Calculated properties

Formula  Symmetry  Method  Volume [Å³ per atom]  experiment
SmKTe₂  R3̄m  r2SCAN+rVV10  36  -
RbLiCrO4  P31c  r²SCAN  16  RbLiCrO4 (P63): volume = 16.89 Å³/atom (diffraction)